Sc4RhPt3 [Im-3m] / DFT (r2SCAN) / calculated bandgap energy: 0.00 eV
CaGa2O4 [Fd-3m] / hybrid DFT (HSE06) / calculated bandgap energy: 4.55 eV
LaAlO3 [Imma] / DFT (r2SCAN) / heat of formation: -3.62 eV atom⁻¹; vs lab value: La2Al2O6 (R-3c): formation enthalpy = -3588 kJ/mol (298 K)
CdAs2 (cadmium diarsenide) [#33] / r2SCAN+rVV10 / calculated lowest direct bandgap: 1.26 eV
CaLa2PdAu5In3 [#119] / r2SCAN, for the best-conducting or the mean polarisation (remark: above a zero of ε1 at 2.94 eV that is too damped to count) / Epl of the lowest plasmon mode (best-conducting or average polarization): 11.77 eV
Li5Al10Nb3V2N20(10-2) surface [#4] / DFT (r2SCAN) (remark: may be polar) / γ_surf: 1.86 J/m²
ZnGa2SnP4 [#121] / DFT (r2SCAN) / volume per atom: 21.4 Å^3/atom
Be4AsTe3 [I-42m] / r2SCAN+rVV10 / elastic shear modulus: 29 GPa / Young's modulus of elasticity: 75 GPa
Be3AlN3 [P63/mmc], (11-28) surface / DFT (r2SCAN) / γ_surf: 1.96 J/m²
AlSi [P-1] / DFT (r2SCAN) / volume per atom: 20.0 Å^3/atom
Mn3FeRh6 [#8], start: PBEsol / G0W0 from PBEsol / G0W0/PBEsol hot-electron lifetime at 2 eV: 2.9 fs / electron inelastic mean free path at 2 eV (G0W0 on top of PBEsol): 0.6 nm / inelastic lifetime τ of 2 eV holes from PBEsol-based G0W0: 2.8 fs / inelastic mean free path λh for holes at 2 eV from one-shot GW with a PBEsol starting point: 0.5 nm / electron inelastic mean free path at 5 eV (G0W0 on top of PBEsol): 1.2 nm / λ_maj/λ_min for 2 eV electrons (G0W0/PBEsol): 2.8
B3 magnesium sulfide, temperature: 300 / DFT (r2SCAN) / lattice thermal conductivity along the c axis at 300 K (BTE, r2SCAN): 43.33 W/mK
Fe2CoAl(011) surface [#71] / DFT (r2SCAN) / γ_surf: 2.49 J/m²
La16As2O16Te3Se2 [#12] / r2SCAN+rVV10 / elastic shear modulus: 45 GPa / Young's modulus of elasticity: 115 GPa
NdCrGeO5(201) surface [#55] / DFT (r2SCAN) / γ_surf: 1.44 J/m²
ScAsO4 (scandium arsenate) [#65], (111) surface plane / DFT (r2SCAN) / ionization potential (IP): 7.53 eV
Ni2Pt3 [#12] / DFT (r2SCAN) / volume per atom: 13.6 Å^3/atom
YOF (yttrium oxyfluoride) [#11] / DFT (r2SCAN) / heat of formation: -4.18 eV atom⁻¹; vs lab value: YOF (R-3m): formation enthalpy = -1235 kJ/mol (powder, 298 K, oxide melt drop solution calorimetry)
Ba5Hg3 [#193] / DFT (r2SCAN) / heat of formation: -0.42 eV atom⁻¹
LaGaN2 [#14] / G0W0 from r2SCAN / calculated minimum direct gap minus fundamental gap from G0W0, excluding exciton binding: 0.00 eV
CaGe5(P2Se6)3 [#7] / hybrid DFT (HSE06) / calculated bandgap energy: 2.31 eV
Rb2AuAl5Sb6 [#115] / DFT (r2SCAN) / magnetic moment per atom: 0.00 μB/atom
Sn4O3F2 [#146] / r2SCAN+rVV10 / mass per unit volume: 5.87 g/cc / E_compound − E_competing phases: 143 meV/atom / E_coh per atom: 4.34 eV atom⁻¹
BaPrCuS3 [#63] / r2SCAN+rVV10 / heat of formation: -1.95 eV atom⁻¹
Zr2CoNiGeSb [#11] / Meep, on r2SCAN / wire-grid PER at 365 nm: 30.3 dB / transmission of the wire grid at 365 nm: 65 %
Mo7Tc [#229] / DFT (r2SCAN) / heat of formation: 0.01 eV atom⁻¹
ScTi2Ru3(10-12) surface [#164] / DFT (r2SCAN) / work function Φ: 3.52 eV
HgNpO4 [#71] / r2SCAN+U / calculated lowest direct bandgap: 1.68 eV
Mo3Tc2Si3 [I4/m] / isotropic Eliashberg theory in PBEsol / Tc (isotropic Migdal–Eliashberg): 14.6 K
Sc10O6Se9 [#12], temperature: 300 / hybrid DFT (HSE06) / lattice thermal conductivity along the c axis at 300 K (BTE, HSE06): 3.84 W/mK
CuAuSiTe3 [#9], temperature: 600, bands: hse06, carriers: electrons, doping: 19 / r2SCAN's bands fitted to HSE06's (with spin-orbit coupling) / Eg of the adopted band structure in HSE06 with spin-orbit interaction: 0.63 eV
Mn2CrO6 [#136], double counting: following, bands: pbesol, kelvin: 600, wavelength: 633 / PBEsol+DMFT at 600 K with a U on the anions (remark: as a metal, which may be false) / band gap in the paramagnetic state (DMFT optics): 0.0 eV / DMFT-calculated reflectivity R at λ = 633 nm: 25 % / α_DMFT(λ = 633 nm): 11.2 per μm / optical spectral weight ratio SW_DMFT/SW_band (0.5 eV cutoff): 3 % / DMFT solar absorptance of a flat metal surface: 76 % / DMFT-calculated visible light transmission (VLT) through a 10 nm metal layer: 62 %